Crystal  Space group  Case  experiment  Functional  Remark  Result
InLiGeO4  P4122  -  -  HSE06 hybrid DFT  -  theoretical least direct gap 4.08 eV
silicon containing 10^19.4 gallium atoms per cm³ as grown in a 10^−3.5 bar hydrogen ambient at 1200 °C  -  -  -  VASP (PBEsol with hybrid band edges)  -  log10 of the holes per cm³ 19.40; log10 of the solubility per cm³ 20.04; supersaturation -0.331 eV
fourfold-coordinated F next to Ti in ZrO2 at Δμ(O) = −2 eV  -  -  -  VASP (PBEsol, Makov-Payne)  Fermi level 2 eV below the conduction edge  formation energy -0.162 eV
(101)-oriented chalcopyrite zinc silicon phosphide surface  I-42d  -  -  r2SCAN+rVV10  -  semilocal ionisation energy 5.20 eV; semilocal electron affinity 3.71 eV
LaOSe  Cmce  -  -  r2SCAN meta-GGA  -  magnetic moment 0.00 μB per atom
CAN-structured AlPO4 molecular sieve under 3 bar at 360 K  -  pure CF4  -  Ours   (PBE-D4)  -  heat of adsorption 35.4 kJ/mol; barrier through the crystal 0.153 RT; log10 of the Henry constant in mmol/(g bar) 0.902
BaCaPd  P4/nmm  (001) surface  -  r2SCAN meta-GGA  -  work function 2.37 eV
Ga4Th3  P-4m2  -  -  DFT (PBE)  -  formation energy -0.56 eV per atom
Pt6PaB2  R-3m  -  -  r2SCAN meta-GGA  the magnetic order is undecided  largest atomic moment 0.68 μB; magnetisation 0.08 T; size of the spin polarisation at Fermi level 48 %; lead of parallel spins over the best other order -3 meV per magnetic atom
yttrium(III) telluride (Y2Te3)  C2/m  -  -  DD-r2SCANH with spin-orbit coupling  -  theoretical band gap 1.18 eV
(110)-oriented PtHfGe surface  Pnma  -  -  r2SCAN meta-GGA  -  work function 4.49 eV
YbHCl  P4/nmm  -  -  r2SCAN meta-GGA  -  volume 16.2 Å³ per atom
GaSb incorporating 40% AlSb and 10^17.3 beryllium atoms per cm³, grown at 450 °C with anion share 0.65 under a hydrogen pressure of 10^−3 bar and subsequently heat-treated at 350 °C  -  -  -  VASP (PBEsol with hybrid band edges)  in holes, at the solubility limit  log10 of the doping limit per cm³ 18.93
Na3Bi4Te8  P-3m1  -  -  r2SCAN meta-GGA  -  density 6.36 g/cm³; energy above competing phases 42 meV/atom; cohesive energy 2.56 eV/atom; states at Fermi level 0.43 per eV per atom
RhK3Br6  P21/c  -  -  r2SCAN meta-GGA  -  magnetic moment 0.00 μB per atom
(001)-oriented Ru3Ni3ScP4 surface  Pm  -  -  PET-MAD (on structures that it relaxed, not DFT)  -  barrier to splitting gaseous CO by a learned potential, which relaxed the structures 0.60 eV; barrier to splitting adsorbed CO by a learned potential, which relaxed the structures 2.58 eV
silicon dimer with bridging sulfur, capped with hydrogen on the left and OH on the right  -  -  -  DFT (PBE)  -  strain and crowding energy 0.08 eV per dimer
YLiS2  R-3m  P_S  -  the study of a defect (r2SCAN+rVV10, against HSE06's band edges)  -  defect's formation energy in mid-gap, under the growth that favours it 1.40 eV; peak energy of the emission 1.12 eV; defect's classical barrier to capture 0.52 eV
AlTlTe2  I4/mcm  -  -  r2SCAN+rVV10  -  formation energy -0.55 eV per atom
lead scandium antimonate (Pb2ScSbO6)  Fm-3m  -  -  r2SCAN+rVV10  -  formation energy -2.11 eV per atom
orthorhombic strontium stannate  Pnma  -  band gap = 4.16 eV  an optimally tuned hybrid with spin-orbit coupling  -  theoretical band gap 4.28 eV
CaTaB4  P6/mmm  -  -  PET-OMat, on slabs that it relaxed and DFT didn't  -  mean surface energy of the equilibrium shape, from slabs that a learned potential alone relaxed 1.68 J/m²; share of the equilibrium shape on its main form of face, from slabs that a learned potential alone relaxed 47 %; flatness of the equilibrium shape, from slabs that a learned potential alone relaxed 1.94; elongation of the equilibrium shape, from slabs that a learned potential alone relaxed 1; sphericity of the equilibrium shape, from slabs that a learned potential alone relaxed 0.88
AlAgGe2O6  C2/c  -  -  r2SCAN meta-GGA  -  volume 11.4 Å³ per atom
zinc hexafluoroantimonate (ZnSb2F12)  R-3  -  -  r2SCAN+rVV10  -  density 4.64 g/cm³; energy above competing phases -37 meV/atom; cohesive energy 3.72 eV/atom
PbZnCl6  C2  -  -  r2SCAN+rVV10  -  theoretical band gap 1.91 eV
ZnLi2S2  Fdd2  -  -  r2SCAN meta-GGA  -  density 2.71 g/cm³; energy above competing phases 47 meV/atom; cohesive energy 3.36 eV/atom
delafossite CoCuO2  R-3m  -  -  HSE06 hybrid DFT  -  theoretical band gap 2.45 eV
Ta2AsSe2  R3m  -  -  r2SCAN+rVV10  -  barrier to sliding 1.40 meV/Å²
Ba2Ge  Pnma  -  volume = 38.42 Å³/atom (diffraction)  r2SCAN meta-GGA  -  volume 39.0 Å³ per atom
Cu3Au-type Ir3Sc  -  -  -  DFT (PBE)  -  magnetic moment 0.00 μB per atom
GaNiCe  P-62m  -  -  DFT (PBEsol)  -  density 8.52 g/cm³; states at Fermi level 0.75 per eV per atom
RbAc2Ag5Sn  P-6m2  -  -  r2SCAN meta-GGA  -  theoretical band gap 0.00 eV